We ran GLLB-SC on a sheet of CdHgBr4 and found that its average electron effective mass is 0.58 m0. We ran revTPSS on LaFeO3 (space group Pm-3m) and found that its electronic DOS in a window of about ±0.2 eV centered on the Fermi energy is 0.482 states/eV per atom, its spin polarization near EF is -64.13 % and its maximum local spin moment is 2.438 μB. In experiments on LaFeO3 (Pnma), the ordered moment is 4.6 μB (for Fe). When LiInS2 (lithium thioindate) (space group #156) is calculated with DFT-PBEsol, the elastic modulus C13 is 19.94 GPa, the elastic modulus C33 is 49.70 GPa, the elastic modulus C44 is 10.16 GPa, the Poisson's ratio from the Hill-averaged bulk and shear moduli is 0.327, the polycrystalline longitudinal sound velocity is 4.025 km s⁻¹ and the shear sound speed (polycrystalline) is 2.041 km s⁻¹. When Co10NiAg (space group #156) is calculated with PET-OMat-S (machine-learned potential), the shear modulus (VRH average) is 76.34 GPa, the VRH-averaged elastic modulus E is 199.4 GPa, the elastic modulus C11 is 299.5 GPa, the elastic modulus C12 is 135.4 GPa, the elastic modulus C13 is 91.74 GPa and the elastic modulus C33 is 309.2 GPa. When CoPd2Ni (space group #25) is calculated with DFT-r2SCAN, the electronic DOS in a window of about ±0.2 eV centered on the Fermi energy is 0.827 states/eV per atom, the average Fermi velocity is 3.543 10⁵ m/s, the spin polarization near EF is -70.86 % and the maximum local spin moment is 2.181 μB. We ran PET-MAD-S 1.6 (machine-learned potential) on C15 ZrNi2 (remark: without LO-TO splitting) and found that its highest-frequency Γ mode without LO–TO splitting is 311 cm⁻¹. We ran DFT (LDA) on B2 IrAl (space group #221) (P = 1.5 GPa) and found that its average Fermi velocity is 4.487 10⁵ m/s. We ran DFT-PBE on InCrO3 (space group #33) (under biaxial strain of +2.4% in the (100) plane) (remark: doubtful: the result may have an error that comes from the set-up or the analysis) and found that its average electron effective mass is 0.36 m0. We ran r2SCAN+rVV10 on TiGe3O8 (space group #12) (under biaxial strain of +1% in the (010) plane) and found that its average electron effective mass is 1.32 m0. We ran MACE-MPA-0 (machine-learned potential) on ordered Cd0.5Zn0.5S (space group #115) (under uniaxial strain of -4.5% in the [100] direction) (remark: without LO-TO splitting) and found that its highest-frequency Γ mode without LO–TO splitting is 301 cm⁻¹. We ran DFT (LDA) on PtNi3Si4 (space group #146) (under uniaxial strain of +1.6% in the [0001] direction) and found that its volume per atom is 11.9 Å³/atom. We ran GW (G0W0@PBE) on TiSiO4 (titanium orthosilicate) (space group #65) and found that its calculated min. direct gap is 2.850 eV. When LiMg2Tl (space group #225) is calculated with DFT-r2SCAN, the a-axis length is 6.887 angstrom, the mass per unit volume is 5.286 g/cm^3 and the mean distance to the closest neighbouring atom is 2.982 angstrom. When it is measured, a = 6.837 Å (diffraction). When a sheet of WTe2 (+0.8% biaxial strain in its plane) is calculated with Stillinger-Weber (force field), the ΔE vs. the undeformed cell is 1.501 meV atom⁻¹ and the average in-plane stress (tensile positive) is 0.803 N/m. We ran PET-OMat-S (machine-learned potential) on HfZrSi2O8 (space group I-4m2) (+1% biaxial strain in the (110) plane, other dimensions held) and found that its ΔE vs. the undeformed cell is 3.427 meV atom⁻¹ and its average in-plane normal stress (+ tensile, − compressive) is 4.859 GPa. We ran DFT-PBEsol on NiFe (space group #166) ((0001) plane strained biaxially by +1.5%, remaining dimensions unchanged) and found that its calculated band gap Eg is 0.00 eV. When TiReSi (space group #189) ([0001] axis strained by +3%, remaining dimensions unchanged) is calculated with DFT-PBE, the mean distance to the closest neighbouring atom is 2.538 angstrom, the minimum distance from Ti to its nearest neighbors is 2.660 angstrom and the longest Ti–neighbour distance in the first coordination sphere is 2.941 angstrom. When Sr2BiTaO6 (space group #14) is calculated with DFT-r2SCAN, the enthalpy of formation is -2.67 eV atom⁻¹. We ran DFT-r2SCAN on HfSi2 (space group Fddd) and found that its electronic DOS in a window of about ±0.2 eV centered on the Fermi energy is 0.279 states/eV per atom. We ran DFT-r2SCAN on Pt6GaPb (space group #123) (under biaxial strain of +1% in the (100) plane) and found that its electronic DOS in a window of about ±0.2 eV centered on the Fermi energy is 0.488 states/eV per atom, its ΔE vs. the undeformed cell is 1.973 meV atom⁻¹ and its average in-plane normal stress (+ tensile, − compressive) is 1.867 GPa. We ran DFT-PBEsol on Ge7Si (space group P3m1) and found that its volume per atom is 23.3 Å³/atom. When ordered Cd0.5Zn0.5Te (space group #156) is calculated with PBEsol+D3(BJ), the calculated min. direct gap is 0.710 eV. We ran DFT (LDA) on H2CdO2 (space group #164) (under biaxial strain of -0.8% in the (0001) plane) and found that its lowest zone-centre optic mode frequency (negative when imaginary) is 269.4 cm⁻¹. When KLiTa2O6 (space group #146) is calculated with DFT-PBE, the average electron effective mass is 0.73 m0.